How well do first-principles methods describe C4H5F2NO2 (P21/c)?

Volume: calculated: r²SCAN+rVV10 8.68 Å³/atom; r²SCAN+D3(BJ) 8.867 Å³/atom; HSE06+D3(BJ) 9.354 Å³/atom; rVV10 8.9 Å³/atom | measured: 9.49 Å³/atom (293 K, diffraction)